Calculations on orthorhombic MgPt2Ga2 (space group No. 59) with r2SCAN yield a shear modulus G of 38 GPa and a tensile modulus of 104 GPa. With r2SCAN, we obtain for cubic AgSi15C16 (space group No. 217) a shear modulus G of 176 GPa and a tensile modulus of 415 GPa. With r2SCAN, we obtain for tetragonal KLi3SiO4 (space group No. 87) a shear modulus G of 40 GPa and a tensile modulus of 101 GPa. With r2SCAN+rVV10, we obtain for tetragonal KN3 a shear modulus G of 15 GPa and a tensile modulus of 39 GPa. With r2SCAN, we obtain for orthorhombic HfSi2O6 (space group No. 72) a shear modulus G of 14 GPa and a tensile modulus of 36 GPa. Calculations on LaCuI (space group C2/m) with r2SCAN+rVV10 yield a shear modulus G of 12 GPa and a tensile modulus of 31 GPa. Calculations on tetragonal ordered Zr0.5Ti1.5As (space group No. 107) with r2SCAN yield a shear modulus G of 71 GPa and a tensile modulus of 182 GPa. Calculations on monoclinic NaNi3O5 (space group No. 11) with r2SCAN yield a shear modulus G of 69 GPa and a tensile modulus of 175 GPa. With r2SCAN, we obtain for GdMn2O5 (space group Pbam) a shear modulus G of 89 GPa and a tensile modulus of 228 GPa. With r2SCAN+rVV10, we obtain for 10H-SiC (space group No. 156) a shear modulus G of 202 GPa and a tensile modulus of 469 GPa. Experiment gives SiC (6H, P63mc) a Young's modulus of 450 GPa (approximate value). Experiment gives SiC (phase not stated) a shear modulus of 192 GPa (ceramic, armour-grade tile, density 3.154 g/cm3, ultrasonic). Calculations on tetragonal Sr3GeO5 (space group No. 108) with r2SCAN yield a shear modulus G of 51 GPa and a tensile modulus of 127 GPa. With r2SCAN+rVV10, we obtain for Sr2VN3 (space group C2/c) a shear modulus G of 44 GPa and a tensile modulus of 114 GPa. With r2SCAN, we obtain for orthorhombic YRuB2 (space group No. 62) a shear modulus G of 115 GPa and a tensile modulus of 288 GPa. Calculations on Ti2MoHg (space group Fm-3m) with r2SCAN yield a shear modulus G of 52 GPa and a tensile modulus of 140 GPa. Calculations on monoclinic BiScO4 (space group No. 13) with PBEsol yield a shear modulus G of 63 GPa and a tensile modulus of 165 GPa. With r2SCAN, we obtain for monoclinic Ba5Mg4Au4 (space group No. 12) a shear modulus G of 11 GPa and a tensile modulus of 27 GPa. Calculations on tetragonal Ti5Ni2Zn4 (space group No. 139) with r2SCAN yield a shear modulus G of 53 GPa and a tensile modulus of 140 GPa. Calculations on monoclinic ordered CdSiSb1.5P0.5 (space group No. 5) with r2SCAN yield a shear modulus G of 29 GPa and a tensile modulus of 73 GPa. Calculations on monoclinic NiOsSb4 (space group No. 10) with r2SCAN yield a shear modulus G of 66 GPa and a tensile modulus of 165 GPa. Calculations on monoclinic Ti3Pt7 (space group No. 12) with r2SCAN yield a shear modulus G of 102 GPa and a tensile modulus of 268 GPa. Calculations on cubic LiPt7 (space group No. 225) with PBEsol yield a shear modulus G of 93 GPa and a tensile modulus of 249 GPa. Calculations on rhombohedral Nb8Rh (space group No. 148) with r2SCAN yield a shear modulus G of 46 GPa and a tensile modulus of 129 GPa. With r2SCAN, we obtain for triclinic Ti7V(CO3)16 (space group No. 2) a shear modulus G of 27 GPa and a tensile modulus of 66 GPa. Calculations on rock-salt HgTe (space group Fm-3m) with r2SCAN+rVV10 yield a shear modulus G of 19 GPa and a tensile modulus of 52 GPa. As measured, HgTe (F-43m) has a shear modulus of 14.7 GPa and a Young's modulus of 39.4 GPa (290 K, Hill average from single-crystal stiffnesses).